Task: estimate the r2SCAN result for the (100) face of L10 AgAu (P4/mmm, tetragonal).
Answer: surface energy 1.0 J m⁻²

Q: What does PBEsol give for Y2Rh5B2Sb (P4/mbm, tetragonal)?
A: The theoretical density is 9.55 g/cc and the D(EF) is 0.28 per eV per atom.

Q: What does r2SCAN give for Hf2InN (P63/mmc)?
A: The volume is 17 Å³ per atom.

Q: What does HSE06 give for orthorhombic indium(II) sulfide?
A: The calculated energy band gap is 1.8 eV.
Experimentally, it has a band gap of 1.9 eV (single crystal, 300 K, optical measurements).

Task: estimate the r²SCAN result for GaAs–GaP alloy (50% GaP) doped with Be to 10^19.3 cm⁻³, grown at 1000 °C, anion share 0.45 and a hydrogen partial pressure of 10^−1 bar, with a post-growth anneal at 550 °C.
Answer: log₁₀ of the valence-band hole concentration in cm⁻³ 19.30, log10 of the solubility limit in cm⁻³ 20.54 and chemical potential excess over saturation -0.673 eV

Q: What does r2SCAN give for BaAuGa (Pnma, orthorhombic)?
A: The volume is 26 Å³ per atom.

Q: What does r²SCAN+rVV10 give for the (100) face of YBiCl6 (Amm2, orthorhombic) (against: GaAs)?
A: The semilocal ionisation potential IP = E_vac − EV is 7.14 eV and the electron affinity (semilocal DFT) is 3.71 eV.

Task: estimate the optB86b-vdW result for tetragonal yttrium oxide chloride (P4/nmm, tetragonal).
Answer: volume 17 Å³ per atom
In experiments on YOCl (P4/nmm), the volume is 16.75 Å³/atom (diffraction).

Task: estimate the r2SCAN result for GaAlS3 (Cc).
Answer: volume 22 Å³ per atom

Q: What does r²SCAN+rVV10 give for InSnF7 (P-1, triclinic)?
A: The volume is 13 Å³ per atom.

Task: estimate the PET-MAD corrected by r²SCAN, by classical dynamics result for RbNa2BaH5 (Amm2, orthorhombic) (element: H, temperature: 600, vacancies: 2).
Answer: log10 H self-diffusivity (or upper limit) in MD simulations with a DFT-corrected force field at T = 600 K and 2% H-site vacancy concentration -5.39 cm²/s, base-10 logarithm of the partial ionic conductivity of hydrogen at 600 K with 2% of H sites unoccupied (value or upper bound) -0.21 log₁₀ of S/cm and Arrhenius barrier E_act for H diffusion at a vacancy fraction of 2% on H sites, by MD with a DFT-corrected force field 0.36 eV

Task: estimate the r2SCAN result for KCuSc2Te4 (P2/m, monoclinic).
Answer: theoretical density 5.03 g/cc, ΔE vs. competing phases 17 meV per atom and cohesion energy 3.93 eV atom⁻¹

Q: What does RPBE give for the (010) face of Ir3Zn (Imm2, orthorhombic)?
A: The Ead of N using RPBE is -0.16 eV, the Ead of O using RPBE is 0.57 eV and the difference in energy of adsorption (N minus O) at the GGA-RPBE level is -0.73 eV.

Q: What does r2SCAN give for ScGeSbO6 (P321)?
A: The E_form is -2.3 eV atom⁻¹.

Q: What does PBE give for Y2Cu5As5 (I4/mmm, tetragonal)?
A: The calculated energy band gap is 0.0 eV.

Q: What does r2SCAN give for the CN/Ge1Si1/CN channel (strain +2%, 2E13 electrons/cm²)?
A: The electric-field-induced band gap shift is 23 meV, the voltage on the gate is -1.82 V and the capacitance-equivalent oxide thickness is 1.84 nm.